Calculated properties

When CsBaP (cesium barium phosphide) (#216) is calculated with PBEsol, the directionally averaged hole effective mass (harmonic mean) is 0.899 m₀, the G_VRH is 6.35 GPa, the E_Hill is 17.41 GPa, the C11 is 41.52 GPa and the C12 is 12.97 GPa. When Na₄K₂I₅Cl (#12) (+3.6% [010]/[001] shear strain) is calculated with r2SCAN, the directionally averaged hole effective mass (harmonic mean) is 1.003 m₀ and the stress in shear is 0.297 GPa. We ran r2SCAN on K2NiF4-type Rb₂ZnF₄ and found that its directionally averaged hole effective mass (harmonic mean) is 1.271 m₀. We ran LDA on ZrS3 (Cmcm) (at 3 GPa) and found that its directionally averaged hole effective mass (harmonic mean) is 1.663 m₀. In the lab, ZrS3 (P21/m) at ambient pressure shows a hole mass of 0.87 m_e (along b, nano-ARPES).